Calculated properties

Q: What does PBE give for the (100) surface plane of Sc2Se2Te [I-4m2, #119] (4.1 Å thick layer)?
A: The CBM depth below vacuum is 4.34 eV.

Q: What does LAK give for the (110) surface plane of zincblende CdTe [F-43m, #216] (11.7 Å thick layer)?
A: The CBM depth below vacuum is 3.81 eV.
Experiment gives CdTe (F-43m) an electron affinity of 4.28 eV.

Q: What does vdW-DF-C09 give for a nanosheet of Hf4ZrSe10 [C2/m, #12] (2-layer-thick film)?
A: The CBM depth below vacuum is 5.15 eV.

Task: estimate the PBEsol result for the (001) surface plane of rutile TiO2 (7.4 Å thick layer).
Answer: CBM depth below vacuum 4.16 eV
Measurements on TiO2 (rutile, P42/mnm) find an electron affinity of 3.9 eV (approximate).